Computed values

Formula, Space group, Case, Method, Remark, Result, experiment
Sn3Si7, R3m, +0.75% biaxial strain in the (0001) plane, GGA-PBEsol, -, ε_⊥ (normal to the (0001) plane) -0.342 %, -
monoclinic Fe2CoCu, "P2/m, No. 10", -, PET-OMat-S (machine-learned potential), -, lowest Γ-point phonon frequency excluding acoustic modes (imaginary reported as negative) 118.8 cm⁻¹, -
rhombohedral manganous sulfide (MnS), "R-3m, No. 166", -0.8% biaxial strain in the (0001) plane, GGA-PBEsol, -, magnetization M 0.00 μ_B/atom, -
galena (lead monosulfide), -, -, LDA, -, B_0 65 GPa, "bulk modulus = 59.3 GPa (galena, single crystal, 298 K, from single-crystal elastic constants)"
In3GaAsBi3, Pmm2, -, AM05, -, E_f 0.00 eV per atom, -
zinc-blende CdSe, F-43m, +1% uniaxial strain along [110], rVV10, -, cell volume per atom 30.2 Å³/atom, unstrained CdSe (P63mc): volume = 28.05 Å³/atom (diffraction)
PdAuPb4, I422, -2.4% biaxial strain in the (001) plane, GGA-PBE, -, cell volume per atom 25.2 Å³/atom, -
tetragonal Mg2Pb3As3, "P4mm, No. 99", -, GGA-PBEsol, doubtful, c-axis length 7.531 angstrom, -